Q: What does DFT-r2SCAN give for RbPd2Sb2 [C2/m]?
A: The energy of formation is -0.54 eV per atom.

Task: estimate the r2SCAN, of the electrons alone, at long wavelengths result for KTlO [R3m].
Answer: birefringence 0.382 and refractive index 2.265

Q: What does r2SCAN with independent particles and HSE06's gap, at long wavelengths give for CsRbBr6 [P2_1]?
A: The long-wave birefringence by independent particles is 0.803 and the long-wave refractive index by independent particles is 2.02.

Q: What does r2SCAN+rVV10 give for AgSb2Se3Cl [P21/m]?
A: The computed least direct gap is 0.91 eV.

Task: estimate the r2SCAN+rVV10, averaged at 300 K result for AgHgSI [P2_12_12_1].
Answer: mean hole mass 1.85 mₑ

Q: What does PBEsol, at 300 K with vibrations give for Yb2Hg [Pnma]?
A: The volume at 300 K with vibrations by PBEsol is 27.43 Å³ per atom.

Task: estimate the DFT-r2SCAN result for BaSi [Cmcm].
Answer: resistivity at 300 K 69.5 μΩ cm

Q: What does r2SCAN+U give for Mg3MoO6 [R-3]?
A: The volume is 10.8 Å³ per atom.

Q: What does DFT-r2SCAN give for Ca3CCl [P3m1]?
A: The volume is 25.4 Å³ per atom.

Task: estimate the DFT-PBEsol result for PdPt2Ga6 [P-3m1] (wavelength: 633, thickness: 10).
Answer: mean absorption of a small sphere in water from 700 to 1350 nm 2.0 μm² per μm³ and mean ε2 of the transitions between bands from 800 to 2500 nm 21.8

Q: What does DFT-r2SCAN give for LuPt2Si2 [I4/mmm]?
A: The net moment is 0.00 μB per atom.

Task: estimate the DFT-r2SCAN result for AuIr2S4 [P2/m].
Answer: least plasma energy over polarisations 1.19 eV, share of sunlight that a flat surface absorbs 71 %, transmittance of daylight through a film 200 nm thick 10 % and ratio of the second-greatest to the greatest of the three principal plasma energies 0.82

Task: estimate the PBEsol, for the best-conducting or the mean polarisation result for Li6NiZn2Si3 [Imm2] (wavelength: 555, thickness: 10).
Answer: energy of the lowest plasmon for the best-conducting or the mean polarisation 1.69 eV

Task: estimate the DFT-r2SCAN result for Ca2GaSi3 [R3m].
Answer: net moment 0.00 μB per atom

Q: What does DFT-HSE06 give for Sr2ScPO2 [I4/mmm]?
A: The volume is 18.1 Å³ per atom.

Task: estimate the DFT-r2SCAN result for half-Heusler LuPtSb [F-43m].
Answer: ratio of the best direction's lattice thermal conductivity to the worst's at 300 K by the Boltzmann equation in r2SCAN 1.00, lattice thermal conductivity in its worst direction at 300 K by the Boltzmann equation in r2SCAN 7.93 W/(m K), mean width of the phonons, as a share of their frequency, at 300 K by the Boltzmann equation in r2SCAN 0.7 %, lattice thermal conductivity in its best direction at 300 K by the Boltzmann equation in r2SCAN 7.93 W/(m K), free path beyond which half of the heat is carried at 300 K by the Boltzmann equation in r2SCAN 36.2 nm and mean lattice thermal conductivity with one isotope of each element at 300 K by the Boltzmann equation in r2SCAN 7.97 W/(m K)

Task: estimate the r2SCAN+rVV10 result for CsRh2Ge2 [I4/mmm].
Answer: net moment 0.00 μB per atom

Q: What does DFT-r2SCAN give for BaGaSbO [Pmn2_1]?
A: The energy of formation is -1.66 eV per atom.

Task: estimate the DFT-r2SCAN result for La4Ti3O12 [R-3].
Answer: computed band gap 3.44 eV
Measurements on it find a band gap of 3.95 eV (powder, diffuse reflectance onset).

Task: estimate the Boltzmann equation in r2SCAN result for LaYO2Te [P4/nmm] (temperature: 300).
Answer: mean lattice thermal conductivity at 300 K by the Boltzmann equation in r2SCAN 4.75 W/(m K)

Task: estimate the DFT-r2SCAN result for BeB2S4 [Pna21].
Answer: static permittivity 7.6

Task: estimate the phonons alone in r2SCAN, at 300 K result for HfH [P42/mmc].
Answer: mean free path of electrons at 300 K in r2SCAN 6.6 nm

Q: What does DFT-r2SCAN give for AgBr [P-3m1]?
A: The mean electron mass is 0.31 electron masses.
Experiment gives AgBr (phase not stated) an electron mass of 0.288 m_e (4.2 K).

Task: estimate the r2SCAN+rVV10 result for Rb2BiInBr6 [I4/m].
Answer: computed band gap 1.02 eV

Q: What does PBEsol, Reuss's bound at 300 K give for CrP2 [Cmc2_1]?
A: The Reuss bulk modulus at 300 K by PBEsol is 175.6 GPa.

Task: estimate the DFT-r2SCAN result for Ti2MnB2 [P4/mbm].
Answer: resistivity at 300 K of a square wire 8 nm wide in r2SCAN 21.7 μΩ cm

Task: estimate the anisotropic Eliashberg theory in PBEsol result for Nb2Be [I4/mcm].
Answer: superconducting temperature by anisotropic Eliashberg theory 3.2 K

Q: What does DFT-r2SCAN give for Ac2MgThO6 [P2_1/c]?
A: The static permittivity is 23.6.

Q: What does DFT-r2SCAN give for LuGaF6 [P4_2/mcm]?
A: The static permittivity is 13.9.

Q: What does r2SCAN+rVV10 give for 2H-NbTe2 (remark: the magnetic order is undecided)?
A: The largest atomic moment is 0.59 μB, the magnetisation is 0.00 T, the size of the spin polarisation at Fermi level is 0.0 % and the lead of parallel spins over the best other order is -1 meV per magnetic atom.

Task: estimate the DFT-HSE06 result for NaIn(CO3)2 [C2/c] (remark: without LO-TO splitting).
Answer: top optical phonon 1596 cm⁻¹

Q: What does DFT-HSE06 give for GaICl4 [C2/c]?
A: The computed band gap is 3.16 eV.